First-principles data

1. lithium tin lead selenide Li2SnPbSe3 in Cm: HSE crystallographic density Dx 5.382 g cm⁻³, mean nearest-neighbor separation 2.593 Å, lattice parameter a 13.70 Å, unit cell dimension b 4.313 Å, lattice parameter c 6.799 Å, cell angle beta (conventional cell) 117.7 °
2. indium gallium phosphide InGa6P7 in R3m: GGA-PBEsol volume 20.8 Å³/atom
3. RhCu2Ga intermetallic in P4/mmm: SevenNet-0 (machine-learned potential) volume 13.0 Å³/atom
4. rock-salt NbC in Fm-3m: DFT-LDA volume 11.0 Å³/atom; vs measured: volume 11.16 Å³/atom (diffraction)
5. At4La4OSe3 in Cm: rVV10 hole effective mass (harmonic mean over directions) 0.782 mₑ
6. AsIn3NSb in P3m1, -1% strain applied along the [1-100] axis: HSE12 density of states within about 0.2 eV of the Fermi energy 0.119 states/eV per atom
7. IrRhPt10 intermetallic in C2/m: HSE volume 14.9 Å³/atom
8. PdAuZn10 in C2/m: PET-OMat-S (machine-learned potential) volume 15.0 Å³/atom
9. Pd3Cd intermetallic in R-3m: HSE12 calculated band gap 0.00 eV
10. Ge4SSe2Te in Cmmm: r²SCAN Hill-averaged shear modulus GH 46.41 GPa, E_VRH 111.0 GPa, ν (Hill average) 0.195, longitudinal sound speed in the polycrystalline material 4.683 km/s, polycrystalline transverse sound velocity 2.881 km/s, elastic-constant Debye temperature TD 334.9 K
11. scandium gold oxide ScAuO2 in R-3m: MACE-MPA-0+D3(BJ) (machine-learned potential) volume 13.9 Å³/atom
12. MgScHf intermetallic in I4mm: r²SCAN E_form -0.01 eV atom⁻¹
13. Hf2S8SeTe in P-1: rVV10 (remark: doubtful: the cell and its end members may not have kept one structure) energy of mixing ΔE_mix (reference states: HfTeS4 and HfSeS4, both in space group C2/m) 4.020 meV atom⁻¹
14. niobium tungsten carbide Nb2WC2 in R3m: rVV10 (remark: doubtful: it includes the strain energy of another functional's geometry) E_form -0.36 eV atom⁻¹
15. Fe2CoPd3 intermetallic in P2/m: HSE12s magnetization M 1.73 Bohr magnetons per atom
16. Cd2HgS2SnTe2 in Cm: BEEF-vdW volume 33.5 Å³/atom
17. CaZnPb intermetallic in P63mc, P = 0.5 GPa: GGA-PBEsol lattice parameter a 4.692 Å, lattice parameter c 7.501 Å, crystallographic density Dx 7.260 g cm⁻³, mean nearest-neighbor separation 2.883 Å, ⟨d⟩ from the Pb site to its 10 NNs 3.124 Å
18. cobalt aluminum indium germanide Co4Al2InGe in Pmmm: PBEsol+SOC (remark: doubtful: it includes the strain energy of another functional's geometry) energy of mixing ΔE_mix (reference states: Co4Al3Ge and Co4In3Ge, both in space group Pmmm) 34.28 meV atom⁻¹
19. zinc-blende SrO in F-43m: DD-r²SCANH calculated Eg (direct) 6.195 eV; vs measured: SrO (NaCl structure, Fm-3m): smallest direct gap 5.79 eV (2 K, at X)
20. Au7Cu intermetallic in Fm-3m: EAM (force field) volume 16.4 Å³/atom
21. In2SbTe in P4/mmm: PET-OMAD-S (machine-learned potential) single-crystal elastic constant C44 16.05 GPa, ν (Hill average) 0.309, longitudinal sound speed in the polycrystalline material 3.312 km/s, polycrystalline transverse sound velocity 1.742 km/s, elastic-constant Debye temperature TD 190.7 K
22. Al3As4In2P in I-4m2, P = 8 GPa: EV93 calculated Eg (direct) 1.571 eV
23. Ba3P2O2Se6 in P-3m1: optB86b-vdW calculated Eg (direct) 1.049 eV
24. Na2ScBiS4 in P2/m: GGA-PBEsol bulk elastic modulus 49 GPa